Within GGA-PBE, AlMn in #221 (remark: without LO-TO splitting) is found to have a highest zone-center phonon frequency of 335 cm-1.
AsNa3 in #225 was studied in PW91 (remark: without LO-TO splitting), where its highest zone-center phonon frequency equals 168 cm-1.
zinc-blende AlP in F-43m (+1.2% uniaxial strain along [110]) was studied in GGA-PBE (remark: without LO-TO splitting), where its highest zone-center phonon frequency equals 428 cm-1. Experiment gives unstrained AlP (sphalerite, F-43m) a zone-centre TO phonon of 439 cm⁻¹ (298 K).
Within GGA-PBEsol, Ni3Sb4Zr3 in #220 (under 5 GPa pressure) (remark: without LO-TO splitting) is found to have a highest zone-center phonon frequency of 297 cm-1.
NaCl-type ScSe was studied in GGA-PBEsol (remark: without LO-TO splitting), where its highest zone-center phonon frequency equals 246 cm-1.
Within r²SCAN, 3C-AlN (uniaxially strained by -2% along [001]) (remark: without LO-TO splitting) is found to have a highest zone-center phonon frequency of 673 cm-1. As measured, AlN (F-43m) has a highest zone-centre phonon of 646 cm⁻¹ (film, infrared spectroscopic ellipsometry).
Within GGA-PBEsol, RbS2Y in #166 (+2% equibiaxial strain in (11-20)) (remark: without LO-TO splitting) is found to have a highest zone-center phonon frequency of 263 cm-1.
N2ScY in #12 was studied in PET-OMat-S (machine-learned potential) (remark: without LO-TO splitting), where its highest zone-center phonon frequency equals 594 cm-1.
Within MACE-MPA-0+D3(BJ) (machine-learned potential), BiClTe in #186 (remark: without LO-TO splitting) is found to have a highest zone-center phonon frequency of 215 cm-1.
Within GFN1-xTB (tight binding), a sheet of W2Se3S (remark: without LO-TO splitting) is found to have a highest zone-center phonon frequency of 403 cm-1.
Within EAM (force field), CoFe14Ni in #65 (remark: without LO-TO splitting) is found to have a highest zone-center phonon frequency of 319 cm-1.
Within PET-OMat-S (machine-learned potential), AgAlCu2 in #216 (remark: without LO-TO splitting) is found to have a highest zone-center phonon frequency of 248 cm-1.
Within PET-OMat-S (machine-learned potential), MnZn in #221 (remark: not the ground state; without LO-TO splitting) is found to have a highest zone-center phonon frequency of 225 cm-1.
Within GGA-PBE, In2GaP3 in Cc (remark: without LO-TO splitting) is found to have a highest zone-center phonon frequency of 343 cm-1.
Within GGA-PBEsol, Al3PAs2 in Imm2 (+2% uniaxial strain along [010], other dimensions held) (remark: without LO-TO splitting) is found to have a highest zone-center phonon frequency of 403 cm-1.
Within GGA-PBEsol, ordered Hf0.5Ti0.5N in #123 (under 4 GPa pressure) (remark: without LO-TO splitting) is found to have a highest zone-center phonon frequency of 590 cm-1.